Task: estimate the SevenNet-l3i5 (machine-learned potential) result for cadmium platinum hydride (CdPtH6) (R-3).
Answer: single-crystal elastic constant C44 2.68 GPa, Poisson's ratio νH in the Hill approximation 0.412, longitudinal wave velocity of the polycrystalline aggregate 1.943 km s⁻¹, shear sound speed (polycrystalline) 0.753 km s⁻¹ and elastic Debye temperature θD 116.5 K

Q: What does SevenNet-0 (machine-learned potential) give for AlIn2P2As (P3m1)?
A: The single-crystal elastic constant C44 is 17.41 GPa, the Poisson's ratio νH in the Hill approximation is 0.322, the Vickers hardness (empirical model) is 3.340 GPa, the longitudinal wave velocity of the polycrystalline aggregate is 4.433 km s⁻¹, the shear sound speed (polycrystalline) is 2.274 km s⁻¹ and the elastic Debye temperature θD is 257.8 K.

Q: What does GGA-PBE give for SbBP2 (P3m1)?
A: The single-crystal elastic constant C44 is -6.77 GPa.

Q: What does GFN1-xTB (tight binding) give for In2Ga3N5 (R3m)?
A: The single-crystal elastic constant C44 is 36.76 GPa, the Poisson's ratio νH in the Hill approximation is 0.301, the Vickers hardness (empirical model) is 6.222 GPa, the longitudinal wave velocity of the polycrystalline aggregate is 4.975 km s⁻¹, the shear sound speed (polycrystalline) is 2.656 km s⁻¹ and the elastic Debye temperature θD is 362.5 K.

Q: What does CHGNet 0.3.0 (machine-learned potential) give for magnesium cadmium zinc oxide (MgCd2ZnO4) (R3m)?
A: The single-crystal elastic constant C44 is 17.00 GPa, the Poisson's ratio νH in the Hill approximation is 0.381, the longitudinal wave velocity of the polycrystalline aggregate is 4.886 km s⁻¹, the shear sound speed (polycrystalline) is 2.140 km s⁻¹ and the elastic Debye temperature θD is 293.8 K.

Task: estimate the GGA-PBEsol result for intermetallic Co3Fe (Pm-3m).
Answer: single-crystal elastic constant C44 147.3 GPa, maximum spin magnetic moment on a single atom 2.529 μB, Poisson's ratio νH in the Hill approximation 0.307, longitudinal wave velocity of the polycrystalline aggregate 6.284 km s⁻¹, shear sound speed (polycrystalline) 3.318 km s⁻¹ and elastic Debye temperature θD 502.7 K

Task: estimate the EAM (force field) result for intermetallic PdNi5 (P-6m2).
Answer: single-crystal elastic constant C44 46.39 GPa

Task: estimate the PET-OMAD-S (machine-learned potential) result for Al2AsSb (R3m).
Answer: single-crystal elastic constant C44 28.33 GPa

Task: estimate the GGA-PBE result for Al2NP (P3m1) (same cell size and shape as Ga2NP).
Answer: single-crystal elastic constant C44 52.73 GPa

Task: estimate the PET-OMAD-S (machine-learned potential) result for 6H-SiC (P63mc).
Answer: single-crystal elastic constant C44 150.6 GPa, Poisson's ratio νH in the Hill approximation 0.176, Vickers hardness (empirical model) 26.55 GPa, longitudinal wave velocity of the polycrystalline aggregate 11.79 km s⁻¹, shear sound speed (polycrystalline) 7.394 km s⁻¹ and elastic Debye temperature θD 1112 K
When it is measured, the C44 is 163 GPa (6-layer polytype, single crystal, 300 K), the Poisson's ratio is 0.16 (α (mainly 6H), ceramic, pressureless sintered with B, residual graphite, density 3.163 g/cm3, ultrasonic wave speeds), the Vickers hardness is 25 GPa (6H, approximate value, substrate in annealed joint), the longitudinal speed of sound is 13.3 km/s (6H, 300 K, ultrasonic resonance) and the Debye temperature is 1200 K (6H, 300 K). When SiC (phase not stated) is measured, the transverse speed of sound is 7.2 km/s (ceramic, armour-grade tile, density 3.155 g/cm3, ultrasonic).

Task: estimate the WC result for titanium nitride (TiN).
Answer: single-crystal elastic constant C44 170.6 GPa, Poisson's ratio νH in the Hill approximation 0.229, longitudinal wave velocity of the polycrystalline aggregate 10.18 km s⁻¹, shear sound speed (polycrystalline) 6.034 km s⁻¹ and elastic Debye temperature θD 943.1 K
As measured, TiN (Fm-3m) has a C44 of 163 GPa (cubic), a Poisson's ratio of 0.22, a longitudinal speed of sound of 9.4 km/s (Brillouin scattering), a transverse speed of sound of 5.72 km/s (Brillouin scattering) and a Debye temperature of 636 K (rock-salt (B1)).

Q: What does MACE-MPA-0 (machine-learned potential) give for indium aluminum oxide (InAl3O6) (R-3)?
A: The single-crystal elastic constant C44 is 88.67 GPa.

Task: estimate the PET-OMAD-S (machine-learned potential) result for palladium thallium silicide (PdTl2Si2) (P-3m1).
Answer: single-crystal elastic constant C44 3.91 GPa and Poisson's ratio νH in the Hill approximation 0.412

Task: estimate the SevenNet-0 (machine-learned potential) result for strontium scandium bismuth oxide (Sr2ScBiO6) (P4/mmm).
Answer: single-crystal elastic constant C44 26.10 GPa, Poisson's ratio νH in the Hill approximation 0.304, longitudinal wave velocity of the polycrystalline aggregate 5.604 km s⁻¹, shear sound speed (polycrystalline) 2.975 km s⁻¹ and elastic Debye temperature θD 403.8 K

Task: estimate the SevenNet-l3i5 (machine-learned potential) result for gallium aluminum antimonide (Ga2AlSb3) (I-4m2).
Answer: single-crystal elastic constant C44 20.99 GPa, Poisson's ratio νH in the Hill approximation 0.271, Vickers hardness (empirical model) 2.578 GPa, longitudinal wave velocity of the polycrystalline aggregate 3.312 km s⁻¹, shear sound speed (polycrystalline) 1.858 km s⁻¹ and elastic Debye temperature θD 198.7 K

Task: estimate the MACE-MPA-0 (machine-learned potential) result for chromium tungsten molybdenum nitride (Cr2WMoN4) (P3m1) (ordered P3m1 structure with 14% unlike-atom pairs).
Answer: single-crystal elastic constant C44 163.4 GPa, highest phonon frequency at q = 0 for the cell used in the calculation 576.8 cm^-1 and energy difference ΔE with respect to the P3m1 arrangement having 9% dissimilar-atom pairs 8.098 meV atom⁻¹

Q: What does MACE-MPA-0 (machine-learned potential) give for In2CO (P-6m2)?
A: The single-crystal elastic constant C44 is 47.38 GPa, the Poisson's ratio νH in the Hill approximation is 0.354, the longitudinal wave velocity of the polycrystalline aggregate is 4.497 km s⁻¹, the shear sound speed (polycrystalline) is 2.135 km s⁻¹ and the elastic Debye temperature θD is 285.7 K.

Task: estimate the PET-OMat-S (machine-learned potential) result for W6AlSiC4 (P-6m2).
Answer: single-crystal elastic constant C44 150.1 GPa

Q: What does GGA-PBE give for intermetallic Li2CdPb (Fm-3m)?
A: The single-crystal elastic constant C44 is 30.77 GPa and the Poisson's ratio νH in the Hill approximation is 0.288.

Q: What does GFN1-xTB (tight binding) give for Ti3HfCN3 (R3m)?
A: The single-crystal elastic constant C44 is 109.0 GPa.

Q: What does LDA give for W?
A: The single-crystal elastic constant C44 is 152.0 GPa, the Poisson's ratio νH in the Hill approximation is 0.296, the longitudinal wave velocity of the polycrystalline aggregate is 5.320 km s⁻¹, the shear sound speed (polycrystalline) is 2.862 km s⁻¹ and the elastic Debye temperature θD is 381.7 K.
As measured, W (Im-3m) has a C44 of 160.6 GPa (bcc, 298 K), a Poisson's ratio of 0.29 (soft), a longitudinal speed of sound of 5.22 km/s (298 K, annealed), a transverse speed of sound of 2.883 km/s (297 K, isotropic average from single-crystal elastic constants) and a Debye temperature of 400 K (compiled low-temperature limit).

Task: estimate the SevenNet-0 (machine-learned potential) result for Al2GaBSb4 (P3m1).
Answer: single-crystal elastic constant C44 11.50 GPa

Task: estimate the PET-MAD-S 1.6 (machine-learned potential) result for HfSi5N8 (I-4).
Answer: single-crystal elastic constant C44 138.6 GPa

Task: estimate the GGA-PBEsol result for NbN (Fm-3m).
Answer: single-crystal elastic constant C44 91.19 GPa, Poisson's ratio νH in the Hill approximation 0.306, longitudinal wave velocity of the polycrystalline aggregate 7.950 km s⁻¹, shear sound speed (polycrystalline) 4.200 km s⁻¹ and elastic Debye temperature θD 638.5 K
Measurements on it find a C44 of 117 GPa (295 K, neutron scattering), a Poisson's ratio of 0.26 (sound velocity) and a Debye temperature of 363 K (calorimetric, heat capacity). Measurements on NbN (hexagonal epsilon-NbN, P63/mmc) find a longitudinal speed of sound of 8.77 km/s (ceramic, 300 K, ultrasonic interferometry) and a transverse speed of sound of 4.91 km/s (ceramic, 300 K, ultrasonic interferometry).